Compound & Symmetry & Case & Method & Result & experiment \\
\hline
zircon-type scandium vanadate & - & - & HSE & theoretical lowest direct bandgap 4.244 eV; median of the optical transition energies 8.588 eV & optical gap = 3.49 eV (77 K, lowest band of the luminescence excitation spectrum) \\
ordered Si$_{0.5}$Sn$_{0.5}$ & P6$_3$mc & - & TPSS & theoretical lowest direct bandgap 0.202 eV & - \\
rubidium thallium chloride (Rb$_2$TlCl$_5$) & I4mm & - & HSE & theoretical lowest direct bandgap 3.667 eV; median of the optical transition energies 10.26 eV & - \\
InF3 & R-3c & -1% biaxial strain in the (0001) plane & PBE0@PBE & theoretical lowest direct bandgap 7.231 eV & unstrained InF3 (R-3c): band gap = 8.2 eV \\
hafnium diselenide (HfSe$_2$) & R-3m & - & r2SCAN+D3(BJ) & theoretical lowest direct bandgap 1.762 eV & HfSe2 (1T, P-3m1): smallest direct gap = 2.02 eV (reflectivity) \\
Rb2SnSeTe & P21/m & - & BLYP & theoretical lowest direct bandgap 1.262 eV & - \\
C$_4$H$_6$Cl$_{10}$Ge$_4$ & P-1 & - & HISS & theoretical lowest direct bandgap 6.011 eV & - \\
LaInHgS3 & Cmcm & - & HSE & theoretical lowest direct bandgap 1.506 eV & - \\